DFT results

Q: What does MACE-MPA-0 (machine-learned potential) give for ordered Sn₀.₅Ge₀.₅O₂ in #65?
A: The volume is 11 Å³/atom.

Task: estimate the DFT-PBEsol result for ordered Cd₀.₅Zn₀.₅Se₀.₇₅Te₀.₂₅ in #8.
Answer: volume 26 Å³/atom

Q: What does PET-OMAD-S (machine-learned potential) give for ordered ZnTe₀.₅Se₀.₅ in #8?
A: The volume is 25 Å³/atom.

Q: What does MACE-MPA-0 (machine-learned potential) give for orthorhombic PtGe?
A: The volume is 17 Å³/atom.
Measurements on it find a volume of 16.08 Å³/atom (diffraction).

Q: What does DFT-PBEsol give for CuO in P42/mmc?
A: The volume is 11 Å³/atom.
When CuO (C2/c) is measured, the volume is 10.13 Å³/atom (diffraction).

Task: estimate the PBE+D3(BJ) result for HfSnS₄ in #8.
Answer: volume 22 Å³/atom

Task: estimate the DFT (r2SCAN) result for ordered PbSi₁.₅Ge₂.₅ in #119.
Answer: volume 25 Å³/atom

Task: estimate the DFT-PBE result for pyrite FeS₂ in #205.
Answer: volume 13 Å³/atom
In experiments on it, the volume is 13.24 Å³/atom (diffraction).

Q: What does GFN1-xTB (tight binding) give for ordered Ge₀.₇Si₀.₃ in #44?
A: The volume is 24 Å³/atom.

Task: estimate the rev-vdW-DF2 result for 4Hb-TaSe2 in P63/mmc.
Answer: volume 22 Å³/atom
In the lab, it shows a volume of 21.67 Å³/atom (diffraction).

Task: estimate the rigid-ion Morse (force field) result for tetragonal perovskite SrZrO₃.
Answer: volume 14 Å³/atom
In the lab, SrZrO3 (Pnma) shows a volume of 13.79 Å³/atom (diffraction).

Task: estimate the MACE-MPA-0 (machine-learned potential) result for YGaO₃ in #155.
Answer: volume 12 Å³/atom

Task: estimate the PBE+D3(BJ) result for SnGeBiSb₃Te₈ in #8.
Answer: volume 31 Å³/atom

Task: estimate the rev-vdW-DF2 result for ordered Sn₀.₅Ge₀.₅Se₂ in #10.
Answer: volume 24 Å³/atom

Task: estimate the DFT-PBEsol result for ordered Cs₀.₂₅K₀.₇₅Cl₀.₅I₀.₅ in #139.
Answer: volume 41 Å³/atom

Task: estimate the WC result for Si₅C₃ in #215.
Answer: volume 13 Å³/atom